First-principles data

KGaSnSe4 [I222] by vdW-DF3-opt2 => atomic volume 30.3 Å³/atom
AlTa$_4$C$_3$ [P6$_3$/mmc] by DFT (PBEsol) => atomic volume 12.6 Å³/atom; vs lab value: volume = 12.64 Å³/atom (293 K, diffraction)
melilite-type CdSr$_2$Ge$_2$OS$_6$ by AM05 => atomic volume 24.0 Å³/atom
CeRhAs [Pnma] by AM05 => atomic volume 18.9 Å³/atom; vs lab value: volume = 19.92 Å³/atom (diffraction)
wolframite-type MoMgO$_4$ by HSE06 hybrid DFT => atomic volume 10.8 Å³/atom; vs lab value: MoMgO4 (C2/m): volume = 13.23 Å³/atom (293 K, diffraction)
zircon-type VYbO$_4$ by BLYP => atomic volume 13.8 Å³/atom; vs lab value: volume = 12.87 Å³/atom (diffraction)
Ti$_2$CS MAX phase by r2SCAN0 => atomic volume 12.2 Å³/atom; vs lab value: volume = 12.49 Å³/atom (diffraction)
Heusler AlNbNi$_2$ by PET-OMATPES (a learned potential that was trained on r2SCAN), at its own relaxed structure and not DFT's => atomic volume 13.2 Å³/atom
Heusler Ni2NbGa [Fm-3m] by optB86b-vdW => atomic volume 13.2 Å³/atom
Cu$_2$CeSi$_2$ [I4/mmm] by PBE+D3 => atomic volume 15.7 Å³/atom; vs lab value: volume = 16.59 Å³/atom (198 K, diffraction)
α-Fe by r2SCAN+D4 => atomic volume 11.7 Å³/atom; vs lab value: volume = 11.64 Å³/atom (10 K, diffraction)
In$_4$Te$_3$ [Pnnm] by HSEsol => atomic volume 31.3 Å³/atom; vs lab value: volume = 31.62 Å³/atom (diffraction)
o-Fe$_7$C$_3$ [Pnma] by r2SCAN+D4 => atomic volume 9.1 Å³/atom; vs lab value: volume = 9.31 Å³/atom (diffraction)
Ru$_4$LaP$_{12}$ [Im$\bar{3}$] by HSEsol => atomic volume 15.0 Å³/atom
CaMg2 [P63/mmc] by r2SCAN meta-GGA => atomic volume 28.3 Å³/atom; vs lab value: volume = 28.74 Å³/atom (293 K, diffraction)
1T-CrTe2 [P-3m1] by r2SCANh => atomic volume 26.9 Å³/atom
scacchite (MnCl2) [R-3m] by rVV10 => atomic volume 22.6 Å³/atom
OsGe$_2$ [C2/m] by r2SCAN+rVV10 => atomic volume 15.6 Å³/atom
orthorhombic SiS$_2$ [Ibam] by r2SCAN0 => atomic volume 26.6 Å³/atom; vs lab value: volume = 24.65 Å³/atom (diffraction)
antifluorite Li$_2$S by HSE06+D3 => atomic volume 14.1 Å³/atom; vs lab value: volume = 15.62 Å³/atom (diffraction)
ThOTe [P4/nmm] by DFT (PBEsol) => atomic volume 21.0 Å³/atom; vs lab value: volume = 21.27 Å³/atom (100 K, diffraction)
InAgTe$_2$ [I$\bar{4}$2d] by PBE0 => atomic volume 34.1 Å³/atom; vs lab value: volume = 33.02 Å³/atom (diffraction)
B11 TiAg [P4/nmm] by LAK => atomic volume 18.4 Å³/atom; vs lab value: TiAg (P4/mmm): volume = 17.17 Å³/atom (diffraction)
hcp Co [P6$_3$/mmc] by rev-vdW-DF2 => atomic volume 10.6 Å³/atom; vs lab value: volume = 11.07 Å³/atom (diffraction)